Computed values

compound & symmetry & system & lab value & method & remark & result \\
\hline
Ag2P2Te3S3 & Cm, #8 & - & - & DFT-PBE & - & cell volume per atom 28.7 Å^3/atom \\
C40 chromium disilicide & - & at 4.5 GPa & CrSi2 (P6422) at ambient pressure: volume 12.02 Å³/atom (diffraction) & PET-OMAD-S (machine-learned potential) & - & cell volume per atom 11.4 Å^3/atom \\
layered perovskite Sr2RuO4 & I4/mmm & +1% biaxial strain in the (100) plane & - & DFT-PBE & doubtful & maximum spin magnetic moment on a single atom 0.104 μ_B \\
Zr2PbBaO6 & P4/mmm, #123 & at 3 GPa & - & WC & - & calculated E_gap 3.32 eV \\
cubic perovskite CsCdF3 & Pm-3m & +2% biaxial strain in the (001) plane & - & SevenNet-0 (machine-learned potential) & without LO-TO splitting & highest-frequency Γ mode without LO–TO splitting 352 cm-1 \\
Ti3ZrSi4 & Pm, #6 & +2% biaxial strain in the (100) plane & - & DFT (LDA) & - & average DOS within approximately ±0.4 eV of the Fermi level 0.412 states/eV per atom \\
Ag2NiPd & Pmmm, #47 & -0.8% biaxial strain in the (010) plane & - & DFT-PBEsol & - & maximum spin magnetic moment on a single atom 0.406 μ_B; energy relative to the unstrained structure 0.896 meV per atom; mean in-plane stress σ∥ (positive = tensile) -1.177 GPa \\
fluorite-type cobalt disilicide & Fm-3m, #225 & - & - & DFT-PBE & - & minimum optical phonon frequency ω_min at the Γ point (imaginary modes negative) 329.9 cm-1 \\
AlYScN3 & P3m1, #156 & - & - & DFT-PBEsol & - & D_calc 4.992 g/cm3; average nearest-neighbour interatomic distance 2.210 Å; lattice parameter a 3.180 Å; lattice parameter c 7.704 Å; ⟨dNN⟩ (Y site, 6-fold coordination) 2.340 Å \\
In5PAs4 & I-4m2, #119 & - & - & hybrid DFT (HSE06) & - & calculated E_gap 0.30 eV \\
1T-niobium ditelluride & P-3m1, #164 & - & NbTe2 (monoclinic distorted 1T, C2/m): highest zone-centre phonon 254.1 cm⁻¹ (Raman spectroscopy) & optB86b-vdW & without LO-TO splitting & highest-frequency Γ mode without LO–TO splitting 256 cm-1 \\
sodium indate & R-3m, #166 & +1% uniaxial strain along [11-20] & - & LAK & doubtful & hole effective mass (harmonic mean over directions) 1.672 m_0 \\